Computed values

crystal & symmetry & system & expt. & functional & remark & result \\
\hline
ScHI2 & R3m, #160 & - & - & HSE06+D3 & - & lattice constant a 3.789 Å; c-axis length 23.20 Å; calculated density 5.176 g/cc; mean nearest-neighbor separation 2.577 Å; distance from iodine to the closest atom in its first coordination shell 2.966 Å; longest I bond length in the first coordination shell 2.967 Å \\
Ga2Se2Te & I4_1md, #109 & +1% biaxial strain in the (100) plane & - & MS2 & - & direction-averaged hole mass mh (harmonic mean) 0.491 m_e; strain-induced change in total energy 0.822 meV per atom; average in-plane normal stress (+ tensile, − compressive) 0.534 GPa \\
LaInGeN2O2 & P3m1, #156 & - & - & MACE-MPA-0 (machine-learned potential) & doubtful: the cell is unstable against strain in DFT & polycrystalline shear modulus in the Voigt-Reuss-Hill approximation 11.47 GPa; polycrystalline Young's modulus (Hill) 33.19 GPa; elastic stiffness constant C11 123.6 GPa; elastic stiffness constant C12 102.3 GPa; elastic stiffness constant C13 74.28 GPa; elastic stiffness constant C33 200.2 GPa \\
CrIn12 & Im-3, #204 & - & - & HSE12s & not the ground state & near-Fermi-level density of states (DOS, window half-width ≈ 0.4 eV) 0.409 states/eV per atom; spin polarisation of the electronic states near the Fermi level -5.16 %; maximum site-projected spin moment 4.437 μB \\
Hf3Co4Ga & P4/mmm, #123 & - & - & PET-OMat-S (machine-learned potential) & - & mean atomic volume 14.9 Å³ per atom \\
ScNbO4 & I41/amd & - & ScNbO4 (P2/c): optical gap 4.8 eV (from a fit with excitons, not a Tauc plot, at room temperature, by diffuse reflectance, on a powder) & PBEsol & - & calculated direct gap Eg,dir 3.469 eV \\
CsRbZnH4 & Cmcm & - & - & PBEsol & - & electron band mass 0.35 m_e \\
RbCuWO4 & I-4, #82 & +1.5% biaxial strain in the (001) plane & - & HSE06 & - & mean atomic volume 20.0 Å³ per atom \\